Simulation summary

Formula & Symmetry & System & Method & Bulk modulus B$_0$ [GPa] & experiment \\
\hline
Zn4InScO7 & P63/mmc & - & SevenNet-l3i5 (machine-learned potential) & 136 & - \\
HfWN2 & Ama2 & - & PET-MAD-S 1.6 (machine-learned potential) & 287 & - \\
α-PbO2-type SnO$_2$ & - & - & r²SCAN & 200 & bulk modulus 208 GPa (powder, X-ray diffraction in a diamond anvil cell) \\
h-ScN & P6$_3$/mmc, no. 194 & - & PBEsol & 171 & ScN (Fm-3m): bulk modulus 221 GPa (powder, synchrotron XRD in a diamond anvil cell to 53.9 GPa) \\
LiCuH$_2$ & R$\bar{3}$m, no. 166 & started as C2/m & MACE-MPA-0 (machine-learned potential) & 27 & - \\
HgCd$_2$S$_2$Se & P3m1, no. 156 & - & PBEsol & 58 & - \\
Ni & Fm$\bar{3}$m, no. 225 & - & PBE & 197 & bulk modulus 177 GPa (fcc) \\
Bi$_2$Sb & C2/m, no. 12 & - & MACE-MPA-0 (machine-learned potential) & 31 & - \\
rock-salt KCl & Fm$\bar{3}$m, no. 225 & - & r²SCAN & 19 & bulk modulus 18.4 GPa \\
ZrMo$_2$TiSi$_4$ & Pmm2, no. 25 & - & PET-OMAD-S (machine-learned potential) & 151 & - \\
LiAgCl2 & Pmn21 & - & r²SCAN & 26 & - \\
SnSiO4 & C2221 & - & PBE & 14 & - \\
InAlAsP & Pmm2, no. 25 & - & PBEsol & 70 & - \\
κ-Co$_3$AlC & Pm$\bar{3}$m, no. 221 & - & SevenNet-0 (machine-learned potential) & 226 & - \\
hcp Cd & P63/mmc & - & r²SCAN & 50 & bulk modulus 46.7 GPa (hcp) \\
TaSbO$_5$ & Cmcm, no. 63 & - & PBEsol & 206 & - \\
rhombohedral CsGeBr3 & R3m & - & PBEsol & 15 & - \\
LiFeMn$_2$O$_6$ & R3, no. 146 & - & SevenNet-l3i5 (machine-learned potential) & 130 & - \\
HgZn$_3$S$_3$Se & P3m1, no. 156 & - & PBE & 60 & - \\
IrCoNi2Si8 & P2/m & - & SevenNet-l3i5 (machine-learned potential) & 151 & - \\
MnZnS2 & Cm & - & PET-OMat-S (machine-learned potential) & 62 & - \\
ordered NaCl$_{0.5}$Br$_{0.5}$ & R$\bar{3}$m, no. 166 & - & PBEsol & 24 & - \\
cubic WC & - & on the lattice of TaC & PBEsol & 294 & unstrained WC (hexagonal, P-6m2): bulk modulus 439 GPa \\
KRbCd$_2$F$_6$ & Fm$\bar{3}$m, no. 225 & - & PBE & 54 & - \\